DFT results

Compound	Space group	Case	Method	Remark	Result	lab value
chalcopyrite silver aluminium diselenide	-	at the r²SCAN equilibrium geometry	G₀W₀@r2SCAN	-	calculated bandgap 2.66 eV	band gap 2.5 eV
In5RhCe	P4/mmm	-	r2SCANh	-	E_form -0.67 eV/atom	-
platinum diarsenide	Pa-3	-	r²SCAN	-	modulus of elasticity in shear (isotropic) 99.3 GPa; isotropic Young's modulus 245 GPa; polycrystalline Poisson's ratio ν 0.233; stiffness matrix element C11 332 GPa; stiffness matrix element C12 62.7 GPa; stiffness matrix element C13 62.7 GPa	-
B1 strontium monotelluride	-	cell and ions relaxed in r2SCAN+rVV10	HSE06	-	calculated bandgap 2.43 eV	smallest direct gap 3.6 eV (optical spectroscopy)
OsAl2	I4/mmm	-	RPBE	-	cell parameter a 3.199 Å; cell length c 8.387 Å	a = 3.162, c = 8.302 Å
zinc-blende copper monobromide	-	-	r²SCAN	-	cell parameter a 5.658 Å	a = 5.691 Å (zincblende)
ceria (ceric oxide)	-	-	HSEsol	-	ε_∞ 5.71	electronic permittivity 5.31 (single crystal, transmissivity and reflectivity)
In2BaO4	P21/c	-	HSE06	-	E_form -1.94 eV/atom	-
cubic boron monoarsenide	-	-	B3LYP	-	B_0 132 GPa	bulk modulus 148 GPa (zinc blende)
beryllium orthosilicate	R-3	-	rVV10	-	stiffness matrix element C33 375 GPa; stiffness matrix element C44 84.4 GPa; stiffness matrix element C66 89.8 GPa	C33 391 GPa (phenacite, single crystal, 298 K), C44 91.4 GPa (phenacite, single crystal, 298 K)
olivine cadmium orthogermanate	-	-	PBE0	-	calculated direct band gap 3.54 eV	-
hexagonal chromium disilicide	-	-	r²SCAN	-	cohesive energy 4.51 eV/atom	-
bcc Fe	Im-3m	-	optB88-vdW	-	average volume per atom 11.2 A^3/atom	volume 11.84 Å³/atom (diffraction)
U3Si	I4/mcm	-	r²SCAN	-	average volume per atom 19.1 A^3/atom	volume 19.77 Å³/atom (diffraction)
tetragonal scheelite bismuth vanadium tetraoxide	I41/a	-	optB86b-vdW	-	E_form -2.12 eV/atom	-
rock-salt yttrium(III) nitride	Fm-3m	-	r²SCAN	-	E_form -1.96 eV/atom	formation enthalpy -71.5 kcal/mol, or -1.55 eV/atom (fcc, 298 K)
lithium metagermanate	Cmc21	-	MS2	-	B_0 78 GPa	-
MnCu6La4S10	P-1	-	optB88-vdW	-	E_form -1.31 eV/atom	-
rock-salt RbBr	Fm-3m	-	PBEsol, Reuss's bound at 300 K, on the crystal relaxed again in that	-	B_0 12 GPa	bulk modulus 13.24 GPa (NaCl structure, ultrasonic)
InI	Cmcm	-	r2SCAN0	-	static relative permittivity 48.0	static permittivity 25.7
dimagnesium silicide	Fm-3m	-	rVV10	-	stiffness matrix element C33 114 GPa; stiffness matrix element C44 44.7 GPa; stiffness matrix element C66 44.7 GPa	C44 46.4 GPa (single crystal, 298 K, adiabatic)
terbium diboride	P6/mmm	-	r2SCAN+rVV10	-	average volume per atom 12.2 A^3/atom	volume 12.20 Å³/atom (diffraction)
cubic diamond (carbon)	-	-	revPBE	-	stiffness matrix element C33 1033 GPa; stiffness matrix element C44 547 GPa; stiffness matrix element C66 547 GPa	C44 576 GPa (diamond, 300 K)
lutetium lithium fluoride	I41/a	-	r²SCAN	-	cell parameter a 5.110 Å; cell length c 10.509 Å	a = 5.132, c = 10.59 Å (scheelite type)
orthorhombic diantimony triselenide	Pnma	-	PBE+D3	-	E_form -0.27 eV/atom	formation enthalpy -127.7 kJ/mol (298 K)
cobalt gallate	Imma	-	LDA	-	cell parameter a 5.601 Å; cell length b 5.905 Å; cell length c 8.303 Å	-
erbium disilicide	P6/mmm	-	r2SCAN0	-	average volume per atom 18.3 A^3/atom	-
Eu3S4	I-43d	-	HSE06+D3	-	cell parameter a 8.412 Å	a = 8.537 Å (Th3P4 type)
schafarzikite (FeSb2O4)	-	-	PBE	in its own antiferromagnetic order	net magnetic moment μ 0.00 Bohr magnetons per atom	-
Cr5Ge3	I4/mcm	-	MS2	-	E_form -0.01 eV/atom	-
orthorhombic diruthenium trisilicide	-	-	MS2	-	E_form -0.50 eV/atom	-
LiZnPO4	Cc	-	HSE06+D3	-	calculated direct band gap 6.44 eV	-